First-principles data

Crystal  Symmetry  Functional  Volume per atom [Å3/atom]  experimental value
monoclinic ZrSiO₄  P2  GGA-PBEsol  16.8  ZrSiO4 (I41/amd): volume 10.88 Å³/atom (diffraction)
hexagonal Mg₂PBr  P6̄m2  GGA-PBE  25.0  -
monoclinic CsGeBr₂Cl  Cm  GGA-PBE  36.6  -
ZnCdGe2As4  I-4  GGA-PBEsol  23.7  -
tetragonal AuCu₂AsSe₄  P4̄2m  PET-OMat-S (machine-learned potential)  23.6  -
vacancy-ordered double perovskite Rb₂PtCl₆  -  r²SCAN  27.7  volume 26.82 Å³/atom (diffraction)
tetragonal HfZrTiGeO₈  I4̄  GGA-PBEsol  10.4  -
monoclinic iron platinum silicide FePtSi₂  P2₁  PET-OMat-S (machine-learned potential)  12.6  -
B20 NiSi  P213  SevenNet-l3i5 (machine-learned potential)  11.5  NiSi (Pnma): volume 12.10 Å³/atom (diffraction)
ZrTiNbN3  P3m1  MACE-MPA-0 (machine-learned potential)  10.9  -
InAlSb2  R3m  PET-MAD-S 1.6 (machine-learned potential)  32.1  -
TaMoN  P4/nmm  MACE-MPA-0 (machine-learned potential)  12.2  volume 12.34 Å³/atom (diffraction)